Computed values

Q: What does r2SCAN+D3 give for cesium nitrate-II?
A: The calculated least direct gap is 4.01 eV.

Q: What does r2SCANh give for L21 Ni$_{2}$TiGa?
A: The volume is 12.3 Å³ per atom.
As measured, it has a volume of 12.71 Å³/atom (diffraction).

Q: What does revPBE+D3 give for xenotime ytterbium orthophosphate?
A: The spin moment of Yb is 0.81 μB.

Q: What does vdW-DF3-opt2 give for Heusler Rh$_{2}$MnGe?
A: The spin moment of Rh is 0.00 μB and the spin moment of Mn is 3.48 μB.

Q: What does PBE give for half-Heusler ZrNiSn (F-43m)?
A: The lattice constant a is 6.150 Å.
Measurements on it find a = 6.115 Å (powder X-ray diffraction).

Q: What does HSE06 give for cubic Na (sodium) (Im-3m)?
A: The elastic constant C44 is 6.2 GPa and the elastic constant C66 is 6.2 GPa.
Measurements on it find a C44 of 4.2 GPa (bcc).

Q: What does r2SCANh give for orthorhombic K$_{3}$SbS$_{4}$ (potassium thioantimonate) (Cmc2$_{1}$)?
A: The lattice constant a is 10.716 Å, the lattice constant b is 11.374 Å and the lattice constant c is 7.713 Å.
When it is measured, a = 10.712, b = 11.289, c = 7.705 Å (diffraction, on the paper's own axes).

Task: estimate the r2SCAN+D3 result for orthorhombic RbPSe$_{6}$ (Pca2$_{1}$).
Answer: volume 28.9 Å³ per atom
Measurements on RbPSe6 (Pca21) find a volume of 28.92 Å³/atom (293 K, diffraction).

Task: estimate the vdW-DF2 result for orthorhombic Ga$_{2}$Sn$_{2}$S$_{5}$ (Pna2$_{1}$).
Answer: formation energy -0.67 eV per atom

Task: estimate the LDA result for C11b Hf$_{2}$Cu.
Answer: lattice constant a 3.107 Å and lattice constant c 10.853 Å
Experimentally, it has a = 3.164, c = 11.153 Å (C11b).

Task: estimate the RPBE result for chalcopyrite CuGaSe2 (I-42d).
Answer: bulk modulus 52 GPa
Experimentally, it has a bulk modulus of 71 GPa (chalcopyrite).

Q: What does HSE06 give for rock-salt YbSe (Fm-3m)?
A: The lattice constant a is 5.962 Å.
In the lab, it shows a = 5.932 Å (NaCl type, 298 K).

Q: What does PBE+D3 give for eulytine (bismuth orthosilicate)?
A: The bulk modulus is 66 GPa.

Q: What does r2SCAN+D4 give for D022 titanium trialuminide (I4/mmm)?
A: The volume is 15.5 Å³ per atom.

Q: What does PBEsol, Reuss's bound at 300 K, on the crystal relaxed again in that give for euclase (BeAlSiO$_{4}$(OH))?
A: The bulk modulus is 142 GPa.
In the lab, it shows a bulk modulus of 159 GPa (euclase, single crystal, isothermal, pressure derivative assumed 4, static compression).

Task: estimate the SCAN result for L12 YPd$_{3}$ (Pm-3m).
Answer: volume 17.0 Å³ per atom
Measurements on it find a volume of 16.83 Å³/atom (diffraction).

Q: What does rVV10 give for perovskite barium tin oxide?
A: The calculated least direct gap is 0.79 eV.
Experimentally, it has a smallest direct gap of 3.5 eV (cubic perovskite, approximate).

Q: What does LDA give for 1T-TiS2 (P-3m1)?
A: The lattice constant a is 3.316 Å and the lattice constant c is 5.436 Å.
As measured, it has a = 3.41, c = 5.69 Å (trigonal C6, 298 K).

Task: estimate the PET-MAD (a learned potential that was trained on r2SCAN), at its own relaxed structure and not DFT's result for cubic Laves phase MgCu$_{2}$.
Answer: formation energy -0.14 eV per atom
In experiments on it, the formation enthalpy is -33.9 kJ/mol, or -0.117 eV/atom (MgCu2 type (C15), 298 K).

Task: estimate the r2SCANh result for spinel manganese thiochromite.
Answer: net magnetic moment 1.57 μB per atom
In experiments on it, the saturation moment per atom is 0.186 μB (spinel, low temperature, canted Mn sublattice).

Task: estimate the HSE06+D3 result for orthorhombic Fe$_{2}$SiO$_{4}$ (ferrous orthosilicate) (Pnma) (remark: D3 may have made this false).
Answer: lattice constant a 10.365 Å, lattice constant b 6.044 Å and lattice constant c 4.795 Å
In experiments on it, a = 10.47, b = 6.086, c = 4.818 Å (296 K, diffraction, on the paper's own axes).

Task: estimate the HSEsol result for double perovskite strontium yttrium tantalate.
Answer: calculated band gap 5.49 eV
In experiments on it, the band gap is 4.7 eV (powder, diffuse reflectance).

Q: What does r2SCAN give for sulvanite copper niobium selenide (P-43m)?
A: The lattice constant a is 5.664 Å.
In experiments on Cu3NbSe4 (P-43m), a = 5.655 Å (powder XRD).

Task: estimate the r2SCAN+D4 result for cubic UAl$_{3}$ (uranium trialuminide) (Pm-3m).
Answer: formation energy -0.27 eV per atom
In the lab, it shows a formation enthalpy of -0.2732 eV/atom (powder, 293 K, acid solution calorimetry).